Calculated properties

At the GGA-PBEsol level, La₂O₃ (Pnma) shows a mean atomic volume of 15 A^3/atom. Measurements on La2O3 (Ia-3) find a volume of 18.62 Å³/atom (diffraction).